Crystal & Space group & Case & Method & Remark & Result & measured \\
\hline
monoclinic Ta$_{2}$RuCN$_{2}$ & Pm & - & hybrid DFT (HSE06) & - & DOS near E$_{F}$ (about ±0.4 eV) 0.332 states/eV per atom & - \\
sudovikovite (platinum diselenide) & - & $\mathrm{Sn_{Pt}}$, 1/9 substitution & r2SCAN+rVV10 & - & DOS near E$_{F}$ (about ±0.4 eV) 0.111 states/eV per atom & - \\
Hf3ZrRu4 & Pmmm & neutral Hf vacancy (site 2 of 2), 32-atom cell & DFT (PBEsol) & - & DOS near E$_{F}$ (about ±0.4 eV) 0.321 states/eV per atom & - \\
rhombohedral Y$_{2}$Fe$_{17}$ & - & - & DFT (PBEsol) & - & DOS near E$_{F}$ (about ±0.4 eV) 1.325 states/eV per atom; DOS spin polarization near E$_{F}$ 2.64 %; largest local spin magnetic moment μ$_{spin}$ 2.395 μB & ordered moment 2.23 μB (for Fe, 10 K, neutron powder diffraction) \\
tetragonal Ti$_{4}$Ag$_{3}$ & I4/mmm & $\mathrm{Hf_{Ti}}$ (site 1 of 2), 1/20 substitution & DFT (PBEsol) & - & DOS near E$_{F}$ (about ±0.4 eV) 0.660 states/eV per atom & - \\
tetragonal Mg$_{3}$Ag$_{7}$Ga$_{2}$ & I4/mmm & neutral $\mathrm{V_{Mg}}$ (14-fold site), 24-site supercell & BLYP & - & DOS near E$_{F}$ (about ±0.4 eV) 0.289 states/eV per atom & - \\
orthorhombic Ti$_{3}$Nb$_{3}$Al$_{10}$ & Cmmm & - & HISS & - & DOS near E$_{F}$ (about ±0.4 eV) 0.332 states/eV per atom & - \\
tetragonal YPdBC & P4/nmm & neutral $\mathrm{Pd_{Y}}$, 32-site supercell & EV93 & - & DOS near E$_{F}$ (about ±0.4 eV) 0.232 states/eV per atom & - \\
RhAg2In & P4/mmm & - & DFT (r2SCAN) & - & DOS near E$_{F}$ (about ±0.4 eV) 0.268 states/eV per atom & - \\
corundum-type vanadium sesquioxide & R-3c & - & OFR2 & - & DOS near E$_{F}$ (about ±0.4 eV) 0.612 states/eV per atom; DOS spin polarization near E$_{F}$ 85.55 %; largest local spin magnetic moment μ$_{spin}$ 1.871 μB & ordered moment 1.2 μB (for V) \\
tetragonal SrZr$_{2}$Pt$_{2}$ & I4/mmm & neutral $\mathrm{V_{Pt}}$, 25-site supercell & OFR2 & - & DOS near E$_{F}$ (about ±0.4 eV) 0.726 states/eV per atom & - \\
hexagonal La$_{6}$RhZn$_{2}$ & P-62m & - & DFT (PBEsol) & - & DOS near E$_{F}$ (about ±0.4 eV) 1.219 states/eV per atom & - \\
triclinic ordered Sn$_{1.5}$Si$_{2.5}$GeC$_{3}$ & P1 & $\mathrm{Pb_{Si}}$ (site 5 of 5), 1/10 substitution & SOGGA & doubtful: the cells may differ in a second way, such as a distortion that only some of them made, so their differences needn't come from the stated change & DOS near E$_{F}$ (about ±0.4 eV) 0.119 states/eV per atom & - \\
Ag2CuSbTe4 & I-42m & Mg substituting for Cu, 1 in 5 & DFT (r2SCAN) & - & DOS near E$_{F}$ (about ±0.4 eV) 0.392 states/eV per atom & - \\
hexagonal RhCo$_{3}$ & P6$_{3}$/mmc & - & r2SCAN+rVV10 & - & DOS near E$_{F}$ (about ±0.4 eV) 0.805 states/eV per atom; DOS spin polarization near E$_{F}$ -62.56 %; largest local spin magnetic moment μ$_{spin}$ 1.991 μB & - \\
PdNi3Se6 & R3 & neutral Ni vacancy (site 2 of 3), 30-atom cell & DFT (PBEsol) & - & DOS near E$_{F}$ (about ±0.4 eV) 0.583 states/eV per atom & - \\